MS1 run on MnCu3Zn4 (P4/mmm), (100) in-plane biaxial strain of +1.5%, no out-of-plane cell relaxation finished: net magnetic moment = 0.4 μB/atom
r2SCAN meta-GGA run on MnB2 (manganese diboride) (P6/mmm), +1.2% uniaxial deformation along [0001] finished: net magnetic moment = 0.0 μB/atom; vs experiment: unstrained MnB2 (P6/mmm): saturation moment per atom 0.19 μB (per Mn atom, corrected for Mn3B4 impurity)
DFT (PBEsol) run on hcp nickel finished: net magnetic moment = 0.7 μB/atom; vs experiment: Ni (fcc, Fm-3m): saturation moment per atom 0.606 μB (0 K)
r²SCAN-L run on FeAu5 (C2/m) finished: net magnetic moment = 0.5 μB/atom
r2SCAN meta-GGA run on Fe2CoPdNi4 (P4/mmm), on the lattice of Fe2PtPdNi4 finished: net magnetic moment = 1.4 μB/atom
r2SCAN meta-GGA run on UGe2 (uranium digermanide) (Cmmm), +1.5% isotropic strain within the (100) plane finished: net magnetic moment = 0.7 μB/atom; vs experiment: unstrained UGe2 (Cmmm): saturation moment per atom 0.47 μB (single crystal, 2 K, SQUID magnetometry)
r2SCAN meta-GGA run on Eu2H3Cl (P-3m1) finished: net magnetic moment = 2.3 μB/atom
r2SCAN meta-GGA run on CoNi (Pnma) finished: net magnetic moment = 1.3 μB/atom; vs experiment: Co0.5Ni0.5 (alloy, fcc, Fm-3m): saturation moment per atom 1.173 μB (298 K)
DFT (PBEsol) run on Ba2CaRuO6 (I4/m) (remark: not the ground state) finished: net magnetic moment = 0.2 μB/atom
LDA+SOC run on CeCu2Al3 (P6/mmm) finished: net magnetic moment = 0.1 μB/atom
DFT (PBEsol) run on BaCo2Cl6 (P-31m) finished: net magnetic moment = 0.7 μB/atom
DFT (PBEsol) run on MoNO5 (C2/c), pressurized to 4 GPa finished: net magnetic moment = 0.1 μB/atom
DFT (PBEsol) run on TiMnPdCd (Pmmm), (010) in-plane biaxial strain of +1.5%, no out-of-plane cell relaxation (remark: doubtful) finished: net magnetic moment = 0.3 μB/atom
HSE06 hybrid DFT run on Co3Pd2 (R-3m), spins ferromagnetic finished: net magnetic moment = 1.3 μB/atom
HSE06 hybrid DFT run on ZnMnSi (P4/nmm) (remark: not the ground state; doubtful: the cell isn't fully relaxed) finished: net magnetic moment = 1.3 μB/atom
vdW-DF2 run on BaLaFeSnO6 (Pc), ferromagnetic finished: net magnetic moment = 0.5 μB/atom